Computed values

Within PBEsol, C15 YAl2 is found to have a formation enthalpy of -0.56 eV/atom. In the lab, it shows a formation enthalpy of -160 kJ/mol, or -0.554 eV per atom (give or take 0.026, at 298 K, by high-temperature Calvet calorimetry).

Within PBE, Ca8Mn3Rh2 (P4mm) is found to have a formation enthalpy of 0.26 eV/atom.

NaNiFeAs2 (sodium nickel iron arsenide) (I-4m2) was studied in PBEsol (remark: doubtful: it includes the strain energy of another functional's geometry), where its formation enthalpy equals -0.31 eV/atom.

Within PBEsol, KYHf2Se6 (potassium yttrium hafnium selenide) (Amm2) is found to have a formation enthalpy of -1.25 eV/atom.

Within TPSS, Sn3ZnS4 (tin zinc sulfide) (P3m1) (remark: doubtful: it includes the strain energy of another functional's geometry) is found to have a formation enthalpy of -0.42 eV/atom.

LaScBi2O6 (lanthanum scandium bismuth oxide) (R3) was studied in SevenNet-0+D3(BJ) (machine-learned potential), where its formation enthalpy equals -2.43 eV/atom.

Within revPBE, HfNbV2Se8 (hafnium niobium vanadium selenide) (P2/m) (remark: doubtful: it includes the strain energy of another functional's geometry) is found to have a formation enthalpy of -0.62 eV/atom.

PbSn (Pm-3m) was studied in r2SCAN, where its formation enthalpy equals 0.16 eV/atom.

Within MACE-MPA-0 (machine-learned potential), InGa3Al2As6 (indium gallium aluminum arsenide) (Cm) is found to have a formation enthalpy of -0.36 eV/atom.

Within r2SCAN, MnFe3B4 (manganese iron boride) (Pm) (remark: doubtful: it includes the strain energy of another functional's geometry) is found to have a formation enthalpy of -0.30 eV/atom.

M'-type YTaO4 was studied in r2SCAN (remark: doubtful: it includes the strain energy of another functional's geometry), where its formation enthalpy equals -3.60 eV/atom. Experimentally, it has a formation enthalpy of -2067 kJ/mol (M' monoclinic, powder, 298 K, oxide melt solution calorimetry with literature oxide enthalpies).

wurtzite BP (P63mc) was studied in PET-OMat-S (machine-learned potential), where its formation enthalpy equals -0.41 eV/atom. In experiments on BP (cubic, F-43m), the formation enthalpy is -115.5 kJ/mol (298 K).